{"formula": "M'-YTaO4", "case": "-2.4% biaxial (001) strain at constant perpendicular cell length", "observed": "YTaO4 (P2/c): optical gap 5.1 eV (at an unstated temperature, from absorption and luminescence, on a powder)", "xc": "PBE", "calculated energy gap [eV]": 4.03}
{"formula": "Mg3Hf2O7", "sg": "Cmc21", "xc": "r2SCAN", "distance from hafnium to the furthest atom in its first coordination sphere [Å]": 2.140}